Calculated properties

At the DFT-r2SCAN level, AuHg2GaTe4 (I-4) shows an elastic tensor component C44 of 23.75 GPa, a Poisson's ratio (Voigt–Reuss–Hill average) of 0.340, a polycrystalline longitudinal sound velocity of 3.020 km/s, a transverse elastic wave velocity in the polycrystal of 1.488 km/s and a Debye temperature from elastic constants of 155.5 K.
According to SevenNet-0 (machine-learned potential), CsClF (I4/mmm) has an elastic tensor component C44 of 1.46 GPa, a Poisson's ratio (Voigt–Reuss–Hill average) of 0.367, a polycrystalline longitudinal sound velocity of 2.385 km/s, a transverse elastic wave velocity in the polycrystal of 1.092 km/s and a Debye temperature from elastic constants of 117.8 K.
At the MACE-MPA-0 (machine-learned potential) level, ScMn3Cu12 (P4/mmm) (remark: not the ground state) shows an elastic tensor component C44 of 68.58 GPa, a Poisson's ratio (Voigt–Reuss–Hill average) of 0.344, a polycrystalline longitudinal sound velocity of 4.775 km/s, a transverse elastic wave velocity in the polycrystal of 2.328 km/s and a Debye temperature from elastic constants of 329.6 K.
At the PET-OMat-S (machine-learned potential) level, InAl5PSb5 (P3m1) shows an elastic tensor component C44 of 23.41 GPa, a Poisson's ratio (Voigt–Reuss–Hill average) of 0.273, an empirical-model Hv of 3.964 GPa, a polycrystalline longitudinal sound velocity of 4.486 km/s, a transverse elastic wave velocity in the polycrystal of 2.508 km/s and a Debye temperature from elastic constants of 269.0 K.
According to PET-MAD-S 1.6 (machine-learned potential), Nb4Pt5Pd (P4/mmm) has an elastic tensor component C44 of 112.8 GPa, a Poisson's ratio (Voigt–Reuss–Hill average) of 0.294, a polycrystalline longitudinal sound velocity of 4.716 km/s, a transverse elastic wave velocity in the polycrystal of 2.546 km/s and a Debye temperature from elastic constants of 335.4 K.
At the DFT-PBEsol level, RbMnBiCl6 (P312) shows an elastic tensor component C44 of 6.44 GPa, a largest single-site spin moment (m_max) of 4.407 μ_B, an E_MAE (easy axis > 0) of 0.019 meV/atom, a magneto-crystalline anisotropy energy (MAE) per volume (positive values favour an easy axis) of 0.094 MJ/m³, a local orbital moment on the most magnetic species of 0.004 μ_B and a Poisson's ratio (Voigt–Reuss–Hill average) of 0.331.
At the DFT-HSE06 level, TiRu3 (I4/mmm) shows an elastic tensor component C44 of 153.8 GPa, a Poisson's ratio (Voigt–Reuss–Hill average) of 0.320, a polycrystalline longitudinal sound velocity of 6.435 km/s, a transverse elastic wave velocity in the polycrystal of 3.310 km/s and a Debye temperature from elastic constants of 460.1 K.
At the PET-OMat-S (machine-learned potential) level, MgLaFe2Sb2 (P-3m1) shows an elastic tensor component C44 of 42.52 GPa, a Poisson's ratio (Voigt–Reuss–Hill average) of 0.286, a polycrystalline longitudinal sound velocity of 4.312 km/s, a transverse elastic wave velocity in the polycrystal of 2.359 km/s and a Debye temperature from elastic constants of 285.9 K.
According to PET-OMAD-S (machine-learned potential), Hf4Cu3 (I4/mmm) has an elastic tensor component C44 of 70.21 GPa, a Poisson's ratio (Voigt–Reuss–Hill average) of 0.319, a polycrystalline longitudinal sound velocity of 3.836 km/s, a transverse elastic wave velocity in the polycrystal of 1.978 km/s and a Debye temperature from elastic constants of 255.7 K.
At the MACE-MPA-0 (machine-learned potential) level, Ba2Zn3 (R-3m) shows an elastic tensor component C44 of 13.59 GPa, a Poisson's ratio (Voigt–Reuss–Hill average) of 0.326, a polycrystalline longitudinal sound velocity of 2.456 km/s, a transverse elastic wave velocity in the polycrystal of 1.247 km/s and a Debye temperature from elastic constants of 128.0 K.
According to DFT-r2SCAN, ScAgCuAl (F-43m) has an elastic tensor component C44 of 57.68 GPa, a Poisson's ratio (Voigt–Reuss–Hill average) of 0.343, a polycrystalline longitudinal sound velocity of 5.106 km/s, a transverse elastic wave velocity in the polycrystal of 2.498 km/s and a Debye temperature from elastic constants of 330.0 K.
At the MACE-MPA-0 (machine-learned potential) level, Ba5Hf4O13 (I4/mmm) shows an elastic tensor component C44 of 67.24 GPa, a Poisson's ratio (Voigt–Reuss–Hill average) of 0.262, a polycrystalline longitudinal sound velocity of 5.610 km/s, a transverse elastic wave velocity in the polycrystal of 3.184 km/s and a Debye temperature from elastic constants of 421.9 K.
At the PET-OMat-S (machine-learned potential) level, Ca6CTeCl6 (P4/mmm) shows an elastic tensor component C44 of 15.26 GPa, a Poisson's ratio (Voigt–Reuss–Hill average) of 0.229, a polycrystalline longitudinal sound velocity of 4.887 km/s, a transverse elastic wave velocity in the polycrystal of 2.898 km/s and a Debye temperature from elastic constants of 318.0 K.
At the MACE-MPA-0+D3(BJ) (machine-learned potential) level, Sc2O3 (P63/mmc) (with the lattice vectors of Ga2O3) shows an elastic tensor component C44 of 72.53 GPa, a Poisson's ratio (Voigt–Reuss–Hill average) of 0.402, a polycrystalline longitudinal sound velocity of 9.431 km/s, a transverse elastic wave velocity in the polycrystal of 3.813 km/s and a Debye temperature from elastic constants of 588.8 K. Experiment gives Sc2O3 (Ia-3) a longitudinal speed of sound of 8.8 km/s (at room temperature, by ultrasonic pulse-echo, on a polycrystal). Experiment gives unstrained Sc2O3 (Ia-3) a Poisson's ratio of 0.288 (polycrystal, 99.8% dense, ultrasonic pulse-echo) and a transverse speed of sound of 4.801 km/s (polycrystal, 99.8% dense, ultrasonic pulse-echo).
At the SevenNet-0+D3(BJ) (machine-learned potential) level, Ba2CaSe2F2 (P-4m2) shows an elastic tensor component C44 of 21.97 GPa, a Poisson's ratio (Voigt–Reuss–Hill average) of 0.299, a polycrystalline longitudinal sound velocity of 3.888 km/s, a transverse elastic wave velocity in the polycrystal of 2.081 km/s and a Debye temperature from elastic constants of 231.0 K.
At the EAM (force field) level, Co2Pt4AuPd (P4mm) shows an elastic tensor component C44 of 68.73 GPa, a Poisson's ratio (Voigt–Reuss–Hill average) of 0.393, a polycrystalline longitudinal sound velocity of 4.120 km/s, a transverse elastic wave velocity in the polycrystal of 1.730 km/s and a Debye temperature from elastic constants of 241.1 K.